DFT results

1. Au3Cu (space group Pm-3m), under biaxial strain of +1% in the (001) plane: PET-OMat-S (machine-learned potential) volume 17 Å3/atom [measured: unstrained Au3Cu (Pm-3m): volume 15.58 Å³/atom (diffraction)]
2. GeBi3SbSe7 (space group P3m1): rev-vdW-DF2 volume 28 Å3/atom
3. SnSiGe2 (space group Cm), uniaxially strained by +2% along [100]: DFT-PBE volume 26 Å3/atom
4. LaCuOSe (space group P4/nmm), under biaxial strain of -0.5% in the (110) plane: AM05 volume 18 Å3/atom [measured: unstrained LaCuOSe (P4/nmm): volume 18.19 Å³/atom (diffraction)]